Calculated properties

| crystal | symmetry | system | functional | remark | calculated band gap E_g [eV] | expt. |
|---|---|---|---|---|---|---|
| 4H-SiC | P6_3mc | biaxially strained by -1.5% in the (10-10) plane, cell otherwise fixed | HSE06@PBE | - | 3.15 | unstrained SiC (4H, P63mc): band gap 3.25 eV (300 K) |
| tin zinc sulfide Sn4ZnS5 | I4/mmm | 4.5 GPa | PBEsol | - | 0.00 | - |
| tungsten vanadium sulfide W3VS8 | Pmm2 | under uniaxial strain of +1.6% in the [100] direction | r2SCAN+rVV10 | - | 0.00 | - |
| 3R-WS2 | - | - | PBE0 | - | 2.14 | optical gap 2.07 eV (3R) |
| titanium selenide TiSe2 | - | ultrathin sheet, under an in-plane biaxial strain of +3% | GFN1-xTB (tight binding) | doubtful: so small a gap may close between the k-points | 0.04 | - |
| HfVSe4 | P2/m | -1.5% biaxial strain in the (100) plane | PBEsol | - | 0.00 | - |
| lanthanum lutetium oxide LaLuO3 | P3m1 | - | GW (G0W0 from PBE) | doubtful | 5.34 | LaLuO3 (Pnma): optical gap 5.6 eV (at an unstated temperature, on a single crystal) |
| Sb4Se3Te3 | Pmn2_1 | +1% (010) biaxial strain | r2SCAN+D3(BJ) | - | 0.48 | unstrained Sb2Se1.5Te1.5 (alloy): optical gap 0.09 eV (optical properties) |
| Si7C | P3m1 | under uniaxial strain of +1.6% in the [11-20] direction | rev-vdW-DF2 | - | 0.00 | - |
| scheelite-type PbWO4 | I41/a | - | PBE | - | 3.22 | optical gap 4.3 eV (exciton peak from polarized reflectivity) |
| lead zinc telluride PbZnTe2 | R-3m | lattice parameters set to SnZnTe2 values | TPSS | - | 0.00 | - |
| Cs2ZnS2 | Ibam | +1.5% biaxial strain in the (001) plane | LDA | - | 2.61 | - |
| barium magnesium phosphide BaMg2P2 | P-3m1 | +0.75% (0001) biaxial strain | PBEsol | - | 1.09 | - |
| magnesium zinc oxide MgZn3O4 | P3m1 | under uniaxial strain of -2% in the [0001] direction | GW (G0W0 from PBE) | - | 2.59 | Mg0.25Zn0.75O (alloy, wurtzite, P63mc): band gap 3.8 eV (film, 300 K, optical absorption) |
| rubidium silver selenide RbAgSe | F-43m | - | GW (G0W0 from PBE) | - | 0.88 | - |
| NiCu4Al2 intermetallic | R3m | +2.25% (0001) biaxial strain | PBEsol | - | 0.00 | - |